At the r²SCAN level, cubic KO<sub>3</sub>Ta shows a formation energy of -2.93 eV/atom. Measurements on it find a formation enthalpy of -1408 kJ/mol, or -2.919 eV/atom (perovskite, powder, calorimetry).

At the r²SCAN+rVV10 level, BeBrCl [Cmmm] shows a formation energy of -1.42 eV/atom.

According to rev-vdW-DF2, H<sub>2</sub>Li<sub>3</sub> [No. 194] has a formation energy of -0.32 eV/atom.

At the r²SCAN level, Al<sub>2</sub>CoRh [No. 225] shows a formation energy of -0.83 eV/atom.

According to r²SCAN, BiTh<sub>2</sub> [No. 139] has a formation energy of -0.50 eV/atom.

At the r²SCAN+rVV10 level, Cs<sub>2</sub>F<sub>6</sub>NaRh [No. 166] shows a formation energy of -2.69 eV/atom.

At the PBEsol level, Hf<sub>2</sub>N<sub>8</sub>ScTi<sub>5</sub> [No. 139] shows a formation energy of -1.91 eV/atom.

At the r²SCAN+rVV10 level, CoNb<sub>4</sub>P [No. 124] shows a formation energy of -0.47 eV/atom.

At the r²SCAN level, BaBi<sub>2</sub>Na<sub>4</sub> [No. 166] shows a formation energy of -0.70 eV/atom.

At the HSE06 level, AsBiCaSrZn [No. 36] shows a formation energy of -0.90 eV/atom.

At the r²SCAN+rVV10 level, GaSe [No. 12] shows a formation energy of -0.65 eV/atom. In experiments on GaSe (phase not stated), the formation enthalpy is -38.5 kcal/mol (298 K).

According to HSE06, BFO<sub>3</sub>Pb<sub>2</sub> [No. 8] has a formation energy of -1.89 eV/atom.

At the r²SCAN level, H<sub>2</sub>NaPd<sub>3</sub> [No. 123] shows a formation energy of -0.16 eV/atom.

According to HSE06, Ga<sub>2</sub>SSe<sub>2</sub> [No. 44] has a formation energy of -0.72 eV/atom.

At the r²SCAN+rVV10 level, Al<sub>3</sub>C<sub>4</sub>LiLu<sub>2</sub> [No. 6] shows a formation energy of -0.47 eV/atom.

At the r²SCAN+rVV10 level, CsS<sub>3</sub>ScZn [No. 63] shows a formation energy of -1.70 eV/atom.